{"formula": "ordered SrS0.5Se0.5", "sg": "R-3m, no. 166", "xc": "DD-RSH-CAM", "theoretical min. direct gap [eV]": 4.352}
{"formula": "Ca3Ti2O7", "sg": "I4/mmm, no. 139", "xc": "GGA-PBEsol", "bulk modulus K [GPa]": 163}
{"formula": "PtRu3", "sg": "Pm-3m", "case": "on the lattice of PtCu3", "xc": "r²SCAN", "resistivity ρ at 300 K [micro-ohm cm]": 5.0}
{"formula": "TaZrWMo", "sg": "P4mm, no. 99", "xc": "HSE06", "N(E) within ~0.2 eV of EF [states/eV per atom]": 0.979, "mean magnitude of the group velocity on the Fermi surface [10⁵ m/s]": 5.602}
{"formula": "Ti3CrN4", "sg": "Pm-3m, no. 221", "xc": "BEEF-vdW", "volume [Å³ per atom]": 9.5}
{"formula": "Al2PSb", "sg": "P3m1", "case": "at 1 GPa", "xc": "GAM", "volume [Å³ per atom]": 24.8}
{"formula": "Al3PAs2", "sg": "P3m1", "xc": "r²SCAN", "hole effective mass (harmonic mean over directions) [m₀]": 0.378}
{"formula": "TiAu4Al", "sg": "Cmmm", "xc": "GGA-PBEsol", "elastic Debye temperature θD [K]": 240.3}
{"formula": "PdGeS4", "sg": "P-1, no. 2", "xc": "rVV10", "volume [Å³ per atom]": 19.8}
{"formula": "Rb2Li2CaZnSe4", "sg": "C222, no. 21", "case": "strained +1.12% in shear between [010] and [001]", "xc": "GGA-PBEsol", "lowest Γ-point phonon frequency excluding acoustic modes (imaginary reported as negative) [cm-1]": 44.68, "average high-frequency dielectric constant": 4.536, "directionally averaged long-wavelength refractive index": 2.130}
{"formula": "PbSi4C", "sg": "Imm2", "case": "-2.4% uniaxial strain along [010]", "xc": "r2SCAN+SOC", "N(E) within ~0.2 eV of EF [states/eV per atom]": 0.248, "strain energy per atom [meV/atom]": 4.856, "applied uniaxial stress (σ > 0 for tension) [GPa]": -3.504}
{"formula": "ZrCoAs", "sg": "F-43m", "case": "+2.4% biaxial strain in the (001) plane", "xc": "PET-OMat-S (machine-learned potential)", "strain energy per atom [meV/atom]": 16.05, "mean in-plane stress σ∥ (positive = tensile) [GPa]": 6.303}
{"formula": "SnSi4O9", "sg": "C2, no. 5", "xc": "r²SCAN", "remark": "doubtful", "hole effective mass (harmonic mean over directions) [m₀]": 2.974}
{"formula": "HfTaAlC", "sg": "P-6m2, no. 187", "xc": "WC", "N(E) within ~0.2 eV of EF [states/eV per atom]": 0.329}
{"formula": "NbAg3", "sg": "P4/nmm, no. 129", "xc": "PET-OMat-S (machine-learned potential)", "elastic modulus C44 [GPa]": 47.84, "Poisson's ratio (Voigt–Reuss–Hill average)": 0.404}
{"formula": "L12 Pt3Ag", "case": "uniaxially strained by -0.8% along [001]", "xc": "PET-OMat-S (machine-learned potential)", "volume [Å³ per atom]": 16.0, "experiment": "unstrained Pt3Ag (Pm-3m): volume 14.83 Å³/atom (diffraction)"}
{"formula": "In5As3SO2", "sg": "Pmm2, no. 25", "xc": "MACE-MPA-0+D3(BJ) (machine-learned potential)", "heat of formation [eV atom⁻¹]": -0.53}
{"formula": "Ag2Al2SSe3", "sg": "C2, no. 5", "xc": "r²SCAN", "mean distance d_avg of the 4 nearest atoms from the Ag site [Å]": 2.644}
{"formula": "Nb4Cr", "sg": "I4/m, no. 87", "xc": "HSEsol", "theoretical energy gap [eV]": 0.00}
{"formula": "TaNbBi2O10", "sg": "Amm2", "xc": "r²SCAN", "heat of formation [eV atom⁻¹]": -1.70}
{"formula": "HfTiCSb", "sg": "P63mc", "xc": "r²SCAN", "N(E) within ~0.2 eV of EF [states/eV per atom]": 0.555}
{"formula": "wurtzite BP", "sg": "P63mc, no. 186", "case": "uniaxially strained by +2% along [11-20]", "xc": "HSE06", "theoretical min. direct gap [eV]": 3.392, "experiment": "BP (F-43m): smallest direct gap 4.25 eV (film, photo- and electroreflectance)"}
{"formula": "TiNi", "sg": "Pnma, no. 62", "case": "lattice parameters set to TiIr values", "xc": "SOGGA11", "remark": "doubtful: it relaxed to a cell whose proportions differ from the given one's by over 8%", "N(E) within ~0.2 eV of EF [states/eV per atom]": 1.116}
{"formula": "α-CdP2", "xc": "PET-OMat-S+D3(BJ) (machine-learned potential)", "average κL at room temperature [W m-1 K-1]": 6.860, "average lattice thermal conductivity of the isotopically pure crystal at room temperature [W m-1 K-1]": 7.008, "experiment": "CdP2 (P43212): thermal conductivity 15 W/(m K) (single crystal, 300 K)"}
{"formula": "ordered Mg0.25Cd0.75S", "sg": "P-43m, no. 215", "case": "-1.6% (001) biaxial strain", "xc": "DD-PBE0", "theoretical energy gap [eV]": 2.96}
{"formula": "Cs2SrH4", "sg": "I4/mmm, no. 139", "xc": "WC", "heat of formation [eV atom⁻¹]": -0.49}
{"formula": "Ga2AlPAs2", "sg": "P3m1, no. 156", "case": "(0001) in-plane biaxial strain of +1.5%, no out-of-plane cell relaxation", "xc": "RS-DDH", "theoretical energy gap [eV]": 1.50}
{"formula": "TiHf2Ga", "sg": "P4/mmm", "xc": "r2SCAN-L", "remark": "doubtful", "mean magnitude of the group velocity on the Fermi surface [10⁵ m/s]": 2.435}
{"formula": "Zn5Ag", "sg": "P4/mmm, no. 123", "xc": "optPBE-vdW", "N(E) within ~0.2 eV of EF [states/eV per atom]": 0.324}
{"formula": "LaFe2In2B", "sg": "P4/mmm, no. 123", "xc": "GGA-PBEsol", "lowest Γ-point phonon frequency excluding acoustic modes (imaginary reported as negative) [cm-1]": 83.25}
{"formula": "Y4SbS3", "sg": "I4/mmm, no. 139", "xc": "r²SCAN", "volume [Å³ per atom]": 23.5}
{"formula": "Rb2Na2Mg3ZnAs4", "sg": "Fmm2, no. 42", "xc": "PBE0-1/3", "remark": "doubtful: it includes the strain energy of another functional's geometry", "excess enthalpy over a mechanical mixture of P4mm RbNaMg2As2 and P4mm RbNaZn2As2 [meV/atom]": -1.742}